Simulation summary

Task: estimate the MACE-MPA-0 (machine-learned potential) result for the tantalum niobium nitride TaNb4N5 (#38).
Answer: volume 10.9 Å³/atom

Q: What does DFT (PBE) give for the molybdenum nickel silicide Mo9NiSi6 (#121)?
A: The volume is 14.1 Å³/atom.

Q: What does DFT (PBEsol) give for NaAgFBr (#160)?
A: The volume is 18.9 Å³/atom.

Task: estimate the DFT (PBE) result for tetragonal strontium carbide (#139) (-3% uniaxial strain along [110]).
Answer: volume 18.8 Å³/atom
As measured, unstrained SrC2 (I4/mmm) has a volume of 19.09 Å³/atom (diffraction).

Task: estimate the PET-OMat-S (machine-learned potential) result for TaSi4C5 (#156) (-0.75% biaxial strain in the (0001) plane).
Answer: volume 11.1 Å³/atom

Task: estimate the PET-MAD-S 1.6+D3(BJ) (machine-learned potential) result for anatase-type tin dioxide (#141).
Answer: volume 13.6 Å³/atom
In experiments on SnO2 (P42/mnm), the volume is 11.92 Å³/atom (diffraction).

Q: What does DFT (PBEsol) give for BiScO3 (bismuth scandate) (#160)?
A: The volume is 14.3 Å³/atom.
As measured, BiScO3 (C2) has a volume of 13.73 Å³/atom (diffraction).

Task: estimate the PET-MAD-S 1.6 (machine-learned potential) result for the copper cadmium indium oxide CuCdInO3 (#156) (at 10 GPa).
Answer: volume 11.4 Å³/atom

Q: What does SevenNet-l3i5 (machine-learned potential) give for the Co-Al compound Co15Al4 (#123)?
A: The volume is 11.6 Å³/atom.

Task: estimate the PET-MAD-S 1.6 (machine-learned potential) result for δ-WN (P-6m2) (at 8 GPa).
Answer: volume 9.9 Å³/atom
In the lab, WN (P-6m2) at ambient pressure shows a volume of 10.23 Å³/atom (diffraction).

Task: estimate the DFT (PBEsol) result for rutile germanium dioxide (+1% biaxial strain in the (001) plane).
Answer: volume 9.6 Å³/atom
In experiments on unstrained GeO2 (P42/mnm), the volume is 9.23 Å³/atom (diffraction).

Q: What does GFN1-xTB (tight binding) give for Ge (P43212)?
A: The volume is 22.4 Å³/atom.
As measured, Ge (P43212) has a volume of 20.45 Å³/atom (diffraction).

Q: What does PET-OMat-S (machine-learned potential) give for Ga4Al4N7As (#8)?
A: The volume is 12.4 Å³/atom.

Q: What does SevenNet-0 (machine-learned potential) give for Ga5P2AsSb2 (#8)?
A: The volume is 24.5 Å³/atom.

Q: What does DFT (PBEsol) give for the yttrium gallium aluminum nitride YGaAlN3 (#156)?
A: The volume is 10.7 Å³/atom.

Task: estimate the MACE-MPA-0 (machine-learned potential) result for the Fe-Co-Ni compound Fe2CoNi (#99) (+1.5% uniaxial strain along [100]).
Answer: volume 11.6 Å³/atom

Q: What does rigid-ion Morse (force field) give for SnSiO4 (#166)?
A: The volume is 22.5 Å³/atom.

Task: estimate the DFT (r2SCAN) result for Ni3GeSi2 (#6).
Answer: volume 11.9 Å³/atom

Task: estimate the DFT (r2SCAN) result for the W-Mo-Al compound WMoAl10 (#149) (at 4 GPa).
Answer: volume 14.7 Å³/atom

Task: estimate the SevenNet-l3i5 (machine-learned potential) result for LiCrPBr (#156) (+3% biaxial strain in the (0001) plane).
Answer: volume 19.6 Å³/atom

Task: estimate the DFT (r2SCAN) result for the strontium copper cobalt nitride Sr4CuCoN4 (#12).
Answer: volume 18.2 Å³/atom

Q: What does LAK give for SnGeSe4 (#65)?
A: The volume is 27.1 Å³/atom.

Q: What does DFT (PBEsol) give for WTiO4 (Cmmm)?
A: The volume is 10.7 Å³/atom.

Q: What does PBEsol+D3(BJ) give for β-magnesium chloride (+0.5% biaxial strain in the (0001) plane)?
A: The volume is 20.8 Å³/atom.
Experimentally, unstrained MgCl2 (P-3m1) has a volume of 22.68 Å³/atom (diffraction).